| Formula | Space group | System | Method | Remark | Result | experiment |
|---|---|---|---|---|---|---|
| ZnSiCl₆ | R-3 | on the lattice of CdSiCl6 | hybrid DFT (HSE06) | - | nearest-neighbor distance averaged over all atoms 2.274 angstrom; mean bond length between the Zn site and its 6 nearest neighbours 2.553 angstrom | - |
| Ti3Ir2NiAl2Si | Amm2 | - | SevenNet-l3i5 (machine-learned potential) | - | ΔH_f -0.9 eV atom⁻¹ | - |
| HfTiGe₂O₈ | Imm2 | +1.5% biaxial strain in the (001) plane, other dimensions held | hybrid DFT (HSE06) | - | theoretical band gap 3.4 eV | - |
| Ca₂WInO₆ | Fm-3m | at 4 GPa | TM | doubtful: the average over energy may be far from the value at the Fermi level itself, and can even change the other way | electronic DOS in a window of about ±0.2 eV centered on the Fermi energy 0.709 states/eV per atom | - |
| orthorhombic metallic uranium | - | - | PBEsol+SOC | - | compression modulus 164 GPa | bulk modulus = 104 GPa |
| C₅H₁₂N₂S | P2₁/c | at 1 GPa | r2SCAN+D3(BJ) | - | volume 8 Å^3/atom | C5H12N2S (P21/c) at ambient pressure: volume = 9.82 Å³/atom (293 K, diffraction) |
| Mg₄SSe₃ | Amm2 | +3.6% biaxial strain in the (001) plane | hybrid DFT (HSE06) | - | theoretical lowest direct bandgap 3.418 eV; hole eff. mass (directional harmonic avg.) 0.603 m₀; total energy per atom referenced to zero strain 8.913 meV per atom; average in-plane stress (tensile positive) 1.508 GPa | - |
| CdHgGe₂P₃As | P1 | on the lattice of ZnHgGe2P3As | hybrid DFT (HSE06) | - | theoretical band gap 1.4 eV | - |
| Ir₄MgZnHf₂ | I4/mmm | - | DFT-PBEsol | - | volume 15 Å^3/atom | - |
| Ni₆Ge₂Si | P-62m | - | hybrid DFT (HSE06) | doubtful: it includes the strain energy of another functional's geometry | ΔH_f -0.4 eV atom⁻¹ | - |
| W₄N₃ | Cmmm | - | RPA@r2SCAN | - | ΔH_f -0.1 eV atom⁻¹ | - |
| InGa₂Al₂P₅ | I-4m2 | -3% biaxial strain in the (001) plane | DFT-PBEsol | - | lowest zone-centre optic mode frequency (negative when imaginary) 64.56 cm⁻¹; mean electronic dielectric constant ε_∞ 9.778; static refractive index n(0) averaged over directions 3.127 | - |